First-principles data

Within GGA-PBEsol, the (100) surface of Ti2IrNiSi2 in Pmn21 (5.6 Å film) is found to have a surface energy of 2.8 J/m².

A Ge_Sb center (next to 1 B and 3 Ga) in rhombohedral GaBSb2 in R3m (Ge doping level: 12.5%) was studied in r2SCAN meta-GGA (remark: doubtful), where its density of states within about 0.4 eV of the Fermi level equals 0.117 states/eV per atom.

A sheet of Mo2S3Se in P21/m (2 layers) was studied in optB88-vdW, where its ionization potential equals 5.3 eV.

trigonal Sn2CuAu in P3m1 was studied in PBE+D3(BJ), where its density of states within about 0.4 eV of the Fermi level equals 0.331 states/eV per atom.

A B_C center in orthorhombic LiC6 in Cmmm (substitution level 1/24) was studied in GGA-PBE, where its lattice constant a equals 4.348 Å, its lattice constant b equals 7.536 Å, its lattice constant c equals 3.764 Å, its mean distance from the doped site to its 3 nearest neighbours equals 1.504 Å and its change in volume per atom equals 1.512 %.

The (100) surface of tetragonal AlNiCo2 in I4/mmm (t_film = 3.6 Å) was studied in GGA-PBE, where its net moment equals 0.9 μB per atom.

An Au_Zn center in Zn2SiO4-II (substitution level 1/8) was studied in mBJ, where its net spin moment of the cell equals 1 μB and its largest spin moment on one atom equals 0.545 μB.

A two-dimensional structure of 2H-WSSe (1 monolayer) was studied in r2SCAN meta-GGA, where its calculated band gap equals 1.9 eV. As measured, WSSe (P3m1) has an optical gap of 1.9 eV (film, 1 layer, 0 K, photoluminescence).

Within GGA-PBE, the (100) surface of orthorhombic Bi2TiZr2Mg in Immm (t_film = 4.2 Å) is found to have a surface energy of 0.9 J/m².

A neutral V_Se center (site 4 of 5) in monoclinic ZnCd5SSe5 in Pm (calculated in a cell of 24 atoms) was studied in HSE03, where its calculated widest gap near the Fermi level equals 1.309 eV and its calculated gap between filled and empty levels equals 1.309 eV.

A (110)-cut slab of Fe (≈11 Å thick, Fe → Ir substitution at the outermost Fe sites) was studied in r2SCAN meta-GGA (remark: doubtful), where its net moment equals 2.1 μB per atom.

Within GGA-PBEsol, the (010) surface of HfZrO4 in Pc (15.9 Å film) is found to have a calculated band gap of 3.6 eV.

PbSi5C6 in P3m1 was studied in GGA-PBEsol, where its calculated widest gap near the Fermi level equals 0.205 eV and its calculated gap between filled and empty levels equals 0.205 eV.

Within PET-OMat-S (machine-learned potential), the (0001) surface of rhombohedral Al2Li3 in R-3m (t_film = 4.7 Å) is found to have a surface energy of 0.7 J/m².

Within GGA-PBE, the (11-20) surface of CuPt-ordered InP0.5As0.5 in R3m (t_film = 6.3 Å) is found to have an electron affinity of 4.5 eV.

Within GGA-PBE, the (110) surface of zinc-blende InP in F-43m (t_film = 12.6 Å) is found to have a surface energy of 0.6 J/m². In experiments on it, the surface energy is 0.86 J/m² ((110) face, fracture surface energy).